First-principles data

At the DFT-PBEsol level, Cs2AgBiBr6 [No. 123] (ordered P4/mmm structure with 33% unlike-atom pairs) shows a theoretical density of 4.896 g/cm3 and a ⟨dNN⟩ of 2.977 Å.

At the DFT-PBEsol level, YYbAl2O6 [P-3m1] shows a length of lattice vector a of 3.407 Å, a lattice constant c of 11.37 Å, a theoretical density of 5.984 g/cm3 and a ⟨dNN⟩ of 1.926 Å.

At the DFT (LDA) level, K2PdCl4 [No. 123] (remark: without LO-TO splitting) shows a highest optical phonon frequency at Γ of 346 1/cm. In experiments on it, the highest zone-centre phonon is 332 cm⁻¹ (powder, far-infrared spectrum).

At the DFT-r2SCAN level, Al2NP [No. 115] (in the Ga2NP lattice) shows a computed direct gap Eg,dir of 1.817 eV.

According to DFT-PBE, Zn2HfSnN4 [No. 7] (external pressure of 16 GPa) has a computed bandgap of 1.47 eV.

At the DFT-PBEsol level, ordered In0.5Sc0.5N [No. 156] (+2% [1-100] uniaxial strain, lateral dimensions fixed) shows a strain-induced change in total energy of 3.856 meV atom⁻¹ and an axial stress under uniaxial loading (tensile positive) of 4.386 GPa.

According to DFT (LDA), BeCd4Zn3Se8 [No. 6] has a direction-averaged hole mass mh (harmonic mean) of 0.240 mₑ.

At the DFT (LDA) level, GaBNAs [No. 156] (remark: doubtful: it includes the strain energy of another functional's geometry) shows a ΔHf of -0.43 eV atom⁻¹.